crystal  symmetry  case  theory  volume [Å³ per atom]  measured
CO2-III  -  at 4 GPa  rVV10  11  CO2 (Pa-3) at ambient pressure: volume = 14.82 Å³/atom (150 K, diffraction)
In8As3Sb5  C222  -2.4% uniaxial strain along [100]  DFT (r2SCAN)  26  -
Sc2H2FBr3  P3m1  -  PET-MAD-S 1.6+D3(BJ) (machine-learned potential)  17  -
NiPd3Ge4  Pm  -  SevenNet-l3i5 (machine-learned potential)  16  -
Fe2ZnAl  I4/mmm  spins ferromagnetic  DFT (r2SCAN)  13  -
ZrHfCu  I4mm  -  DFT (r2SCAN)  19  -
ZnAuSb  P63mc  -1.5% isotropic strain within the (0001) plane  DFT-PBEsol  21  -
HfPd4Al3  R-3m  -1% isotropic strain within the (0001) plane  DFT-PBEsol  15  -
Gd2S2Te  P-3m1  -  DFT (r2SCAN)  27  -
Ba2IrS6  Fm-3m  -  MACE-MPA-0 (machine-learned potential)  24  -
Y2RuZnC  P4/mmm  +1% isotropic strain within the (100) plane  DFT-PBEsol  19  -
ordered Mo0.5W2.5Ta  Pm  -  DFT (r2SCAN)  16  -